First-principles data

Compound, Space group, observed, Functional, Result
BaZr₄(PO₄)₆, "R3̄, rhombohedral", -, r2SCAN meta-GGA, average Bader charge of Ba 1.72 e; average Bader charge of Zr 2.82 e; average Bader charge of P 3.91 e; average Bader charge of O -1.52 e
Ba2ZnAl2, Immm, -, r2SCAN meta-GGA, colour parameter L* 73; CIE 1976 a* coordinate 3; b* value 3; C* 4
Sr₃Al₂Sn₂, "Immm, orthorhombic", volume 31.21 Å³/atom (diffraction), r2SCAN meta-GGA, cell volume per atom 31.9 A^3/atom
Zr₂MnGa, "P4/mmm, tetragonal", -, r2SCAN meta-GGA, modulus of the manganese nuclear quadrupole coupling e²Qq/h 10.3 MHz; highest-frequency Mn NQR line 3.10 MHz; gallium electric field gradient (Vzz) -7.06 ×10²¹ V/m²; ηQ(Ga) 0.00; modulus of the gallium nuclear quadrupole coupling e²Qq/h 29.2 MHz; highest-frequency Ga NQR line 14.6 MHz
PbCd₂UO₆, "R3̄, rhombohedral", -, r2SCAN meta-GGA, cell volume per atom 15.5 A^3/atom
SrZnSi, P63/mmc, -, r2SCAN meta-GGA, imaginary part of the interband dielectric function at 0.5 eV 12; imaginary part of the interband dielectric function at 0.75 eV 4.8; imaginary part of the interband dielectric function at 1 eV 6.0; imaginary part of the interband dielectric function at 1.25 eV 9.9; imaginary part of the interband dielectric function at 1.5 eV 12; imaginary part of the interband dielectric function at 2 eV 19
NaCu₂AsS₄, "I4̄2m, tetragonal", -, HSE06 hybrid DFT, "computed smallest direct band-gap energy Eg,dir 2.00 eV; computed band-gap energy (incl. SOC) 1.96 eV"
Sc₄TeSe₃, "Pmmm, orthorhombic", -, r2SCAN meta-GGA, ρλ along the worst axis 20.3 ×10⁻¹⁶ Ω m²